Computed values

When tetragonal YZrSn (space group I4/mmm, No. 139) is calculated with GGA-PBEsol, the mean atomic volume is 25.0 Å³ per atom.

We ran an estimate of Ce³⁺'s light (PBEsol ΔSCF and a learned potential's force constants) on orthorhombic SrZrO3 (space group Pnma, No. 62) and found that its estimated Ce³⁺ Stokes shift is 0.65 eV and its est. emission FWHM per band (Ce³⁺ doublet, 300 K) is 321 meV.